{"formula": "Cs₂KRbS₂", "sg": "P-4m2", "xc": "PBEsol", "V/N [Å³/atom]": 39}
{"formula": "PtCu₄", "sg": "I4/m", "xc": "LDA", "V/N [Å³/atom]": 12}
{"formula": "Au₃Al", "sg": "Immm", "xc": "PBEsol", "V/N [Å³/atom]": 16}
{"formula": "strontium peroxide", "sg": "Cmcm", "experiment": "SrO2 (I4/mmm): volume 13.76 Å³/atom (diffraction)", "xc": "HSE06", "V/N [Å³/atom]": 17}
{"formula": "ScZn₂Al", "sg": "P4/mmm", "xc": "PBEsol", "V/N [Å³/atom]": 16}
{"formula": "Sr2ZrPbO6", "sg": "P21/c", "xc": "SevenNet-0 (machine-learned potential)", "V/N [Å³/atom]": 15}
{"formula": "MoW₃Se₁₂", "sg": "R-3", "xc": "HSE06", "V/N [Å³/atom]": 22}
{"formula": "MgPt₂In", "sg": "I4/mmm", "case": "-1.5% biaxial strain in the (001) plane", "xc": "SevenNet-l3i5 (machine-learned potential)", "V/N [Å³/atom]": 17}
{"formula": "MoWO₄", "sg": "P4/mmm", "xc": "r2SCAN", "V/N [Å³/atom]": 10}
{"formula": "CaSn₂", "sg": "P-3m1", "xc": "optPBE-vdW", "V/N [Å³/atom]": 31}
{"formula": "Sc2AlGa", "sg": "P4/mmm", "xc": "rev-vdW-DF2", "V/N [Å³/atom]": 19}
{"formula": "LaZr2Ir2", "sg": "I4/mmm", "case": "at 2 GPa", "xc": "mBEEF", "V/N [Å³/atom]": 22}
{"formula": "KZnAs", "sg": "P4/nmm", "experiment": "KZnAs (P63/mmc): volume 26.43 Å³/atom (diffraction)", "xc": "r2SCAN0", "V/N [Å³/atom]": 24}
{"formula": "PdCu2Ga", "sg": "P4/mmm", "xc": "LDA", "V/N [Å³/atom]": 12}
{"formula": "Ge₂Se₃", "sg": "R-3m", "xc": "rVV10", "V/N [Å³/atom]": 23}
{"formula": "NaBaAs", "sg": "P4/nmm", "xc": "vdW-DF3-opt2", "V/N [Å³/atom]": 30}